Calculated properties

Formula, Symmetry, System, measured, Method, Remark, Result
TaAu2, "P6/mmm, hexagonal", -, -, GGA-PBEsol, -, bulk elastic modulus 216 GPa
Ac2SeTeCl2, P-3m1, -, -, GGA-PBEsol, -, hole effective mass (harmonic mean over directions) 0.341 m_0; isotropic shear modulus μ (Hill approximation) 15.17 GPa; VRH Young's modulus 41.71 GPa; C11 91.98 GPa; C12 75.21 GPa
La2InTe, "R-3m, rhombohedral", C2/m-ordered, -, GGA-PBEsol, -, electronic density of states near the Fermi level (within about 0.4 eV) 0.645 states/eV per atom; ΔE relative to the R-3m configuration 0.003 meV/atom
RaMgBiH, "P3m1, trigonal", -, -, GGA-PBEsol, -, atomic volume 27.2 Å³/atom
Ag2ZnSiSSe3, "Cm, monoclinic", -1.2% (001) biaxial strain, -, GGA-PBEsol, doubtful, hole effective mass (harmonic mean over directions) 0.391 m_0
Hf2Mn3Ni, "R-3m, rhombohedral", -, -, PBEsol+DMFT, -, highest long-lived on-site d-electron moment in the paramagnetic (PM) phase 0.404 μ_B; maximum equal-time d-shell moment 2.034 μ_B; QP mass enhancement 1.361
Sr2CuWO6, "C2/m, monoclinic", -, "Sr2CuWO6 (I4/m): ordered moment 0.57 μB (for Cu, at 3 K, by neutron diffraction, on a powder)", HSE, -, largest on-site spin moment 0.774 μ_B
TiAu4, I4/m, "+2% biaxial strain in the (001) plane, other dimensions held", -, HSE, -, "E(ε) − E(0) 12.76 meV/atom; average in-plane normal stress (+ tensile, − compressive) 5.769 GPa"